First-principles data

* PdBaPO$_6$ (space group P312): SevenNet-0 (machine-learned potential) (remark: without LO-TO splitting) highest zone-center phonon 679 cm-1
* LuSc3N2O3 (space group Cm): r2SCAN+D3(BJ)-ATM (remark: doubtful: it includes the strain energy of another functional's geometry) formation energy -2.92 eV/atom
* fct PtCo, uniaxial strain ∥ [001]: -1%: PBEsol (remark: without LO-TO splitting) highest zone-center phonon 228 cm-1
* NiRh$_2$ZnC (space group P4/mmm): LDA lowest optical phonon at the zone centre (negative if imaginary) 82.13 cm⁻¹
* ZrSnS4 (space group P2/m): HSE06+D3(BJ) volume 21.7 Å³/atom
* YSbO3 (space group R3m): CAM-B3LYP calculated band gap 7.76 eV
* Ba2HFI2 (space group P-4m2, #115): optB88-vdW formation energy -2.57 eV/atom
* TiSi$_5$C$_6$ (space group P3m1): MS-B86bl hole mass (harmonic mean over directions) 0.752 m_e
* SrYRu2Ge2 (space group P4mm), on the lattice of SrCaRu2Ge2: MS0 density of states within about 0.2 eV of the Fermi level 0.611 states/eV per atom
* SnAuAg (space group I4mm): r2SCAN+rVV10 density of states within about 0.2 eV of the Fermi level 0.280 states/eV per atom, mean Fermi velocity 10.92 10⁵ m/s
* CuV$_3$N (space group Pm$\bar{3}$m), at the lattice parameters of Co$_3$CuN: PBEsol+DMFT largest lasting moment of a d shell in the paramagnet 0.261 μB, largest instantaneous moment of a d shell 1.843 μB, mass enhancement of the quasiparticles 1.351
* Cu$_2$AgNi (space group P4mm): PBEsol resistivity times mean free path, ρλ (mean over directions) 8.674 10⁻¹⁶ Ω m², resistivity times mean free path, ρλ (in the basal plane) 8.273 10⁻¹⁶ Ω m², resistivity times mean free path, ρλ (along c) 9.604 10⁻¹⁶ Ω m², Poisson's ratio (Hill average) 0.371, longitudinal speed of sound in a polycrystal 4.785 km/s, transverse speed of sound in a polycrystal 2.167 km/s
* SnGeHfO$_6$ (space group P312): SOGGA11 calculated smallest direct gap 2.293 eV
* ordered Co$_2$NiAl$_{2.5}$In$_{0.5}$ (space group I4/mmm): r2SCAN density 6.928 g/cm³, mean distance to the nearest neighbour 2.469 Å, lattice constant a 4.037 Å, lattice constant c 17.73 Å, mean distance from Al to its 8 nearest neighbours 2.487 Å, mean distance from In to its 8 nearest neighbours 2.582 Å
* Al$_3$CuAs$_2$Se$_2$ (space group P$\bar{4}$m2): PBEsol electron effective mass 0.12 m_e
* ordered Hf$_{0.5}$Ti$_{0.5}$SiC$_2$ (space group P3m1): PBEsol hole mass (harmonic mean over directions) 1.887 m_e
* NbCrSr$_2$O$_6$ (space group C2/m), uniaxial strain ∥ [010]: +2%: HSE06 (remark: not the ground state) magnetic moment 0.30 μB/atom
* PtSnHf$_2$Se$_8$ (space group P2/m): BEEF-vdW volume 27.7 Å³/atom
* AlSr$_2$AsO$_6$ (space group Fm$\bar{3}$m): HLE16 (remark: doubtful) hole mass (harmonic mean over directions) 1.156 m_e
* InCdTlBr$_6$ (space group P312): HSE06 volume 36.0 Å³/atom
* AlCuI$_4$ (space group I$\bar{4}$): r2SCAN calculated band gap 3.06 eV
* Ga$_2$Sc (space group Cmcm): HSEsol density of states within about 0.2 eV of the Fermi level 0.402 states/eV per atom
* fluorite-type CoSi$_2$, uniaxial strain ∥ [111]: -1%: rVV10 volume 13.0 Å³/atom [lab value: unstrained CoSi2 (Fm-3m): volume = 12.87 Å³/atom (diffraction)]
* ZnV$_2$N (space group P6$_3$/mmc), at the lattice parameters of Ti$_2$ZnN: HSE12s calculated band gap 0.00 eV